Calculated properties

ordered Cd0.5Hg0.5Te (#129), periodic 2/2 multilayer
functional: PET-OMat-S (machine-learned potential)
V/N: 29.1 A^3/atom

ZnCo4Fe2Si (#123), periodic 1/1 multilayer
functional: DFT-PBEsol
bulk modulus: 227 GPa

RuWTa2Hf2 (#123), periodic 1/1 multilayer
functional: DFT (r2SCAN)
mean density of states in a window of roughly ±0.4 eV centred on E_F: 0.892 states/eV per atom

MoVB3 (#38), periodic 1/1 multilayer
functional: hybrid DFT (HSE06)
calculated VBM–CBM gap: 0.00 eV

AuPd4 (#71)
functional: hybrid DFT (HSE06)
mean density of states in a window of roughly ±0.4 eV centred on E_F: 1.071 states/eV per atom

LaBrClI (#6), periodic 1/1 multilayer
functional: hybrid DFT (HSE06)
density: 4.885 g cm⁻³
average distance from each atom to its closest neighbor: 3.084 angstrom
a-axis lattice constant: 7.727 angstrom
unit-cell parameter b: 4.510 angstrom
lattice parameter c: 8.252 angstrom
β angle of the conventional unit cell: 115.7 °

CdPbZr6 (P4/mmm), 1 + 1 superlattice
functional: DFT-PBEsol
V/N: 21.7 A^3/atom

GaAlCu2O4 (#13), periodic 2/2 multilayer
functional: M11
calculated VBM–CBM gap: 9.48 eV
experiment: CuAl0.5Ga0.5O2 (alloy, R-3m): band gap = 2.84 eV (optical absorption)